DFT results

Within PET-OMat-S (machine-learned potential), PtRuNi$_{2}$Si$_{4}$ in Pm (remark: without LO-TO splitting) is found to have a highest Γ-point phonon frequency of 424 1/cm. BaFeF4 in Cmc21 was studied in PBE+U, where its maximum site-projected spin moment equals 3.770 Bohr magnetons. Experiment gives it an ordered moment of 4.1 μB (for Fe, 4.2 K). PdAu$_{3}$Sn$_{2}$ in C2/m was studied in DFT (PBE), where its cell parameter a equals 14.32 angstrom, its b-axis lattice constant equals 3.469 angstrom, its length of lattice vector c equals 10.29 angstrom, its crystal density equals 12.32 g/cm³, its mean nearest-neighbour distance equals 2.773 angstrom and its conventional-cell β equals 99.91 degrees. NiZnSn$_{8}$ in C222 (+1.5% (100) biaxial strain, out-of-plane dimension fixed) was studied in DFT-LDA, where its computed energy band gap equals 0.00 eV. Mn$_{3}$HgSTe$_{3}$ in P3m1 (fixed Mg$_{3}$HgSTe$_{3}$ cell) was studied in DFT-LDA, where its net spin moment equals 1.85 μ_B/atom. Within rVV10, AuH4CoO4 in P-1 (remark: doubtful) is found to have a density of states N(E) averaged over approximately E$_{F}$ ± 0.2 eV of 0.246 states/eV per atom and a spin polarization near the Fermi level of -48.98 %. InAlN$_{2}$ in P3m1 was studied in revPBE, where its harmonic average of the effective mass of holes over crystal directions equals 0.400 m0. A sheet of Ge2SeS was studied in DFT-LDA, where its computed lowest direct bandgap equals 1.006 eV. Within DFT (PBE), ScGaN$_{2}$ in R$\bar{3}$m is found to have a computed energy band gap of 1.45 eV. TaNbP$_{2}$ in Imm2 was studied in DFT (PBE) (remark: doubtful: it includes the strain energy of another functional's geometry), where its energy relative to the C2 ordering equals -0.542 meV per atom. ZrWC in Fmmm was studied in PET-MAD-S 1.6 (machine-learned potential), where its energy relative to the Ima2 ordering equals -56.20 meV per atom. Zn$_{4}$S$_{3}$O in Cm was studied in HSE06@PBE, where its computed lowest direct bandgap equals 1.874 eV. trinickel disulfide in R32 was studied in DFT-LDA, where its cell volume per atom equals 12.5 Å3/atom. In experiments on it, the volume is 13.50 Å³/atom (diffraction). Within PET-OMAD-S (machine-learned potential), CaCuP in P6$_{3}$/mmc (uniaxially strained by +1.5% along [0001]) is found to have an E(ε) − E(0) of 0.929 meV per atom and a uniaxial stress (tension positive) of 1.154 GPa. GaPSe$_{4}$ in I$\bar{4}$ (-3.6% (001) biaxial strain, out-of-plane dimension fixed) was studied in DFT (PBE), where its electron effective mass equals 0.64 m0. Within DFT (PBE), Nb$_{4}$Co$_{2}$B in Fd$\bar{3}$m is found to have a net spin moment of 0.23 μ_B/atom.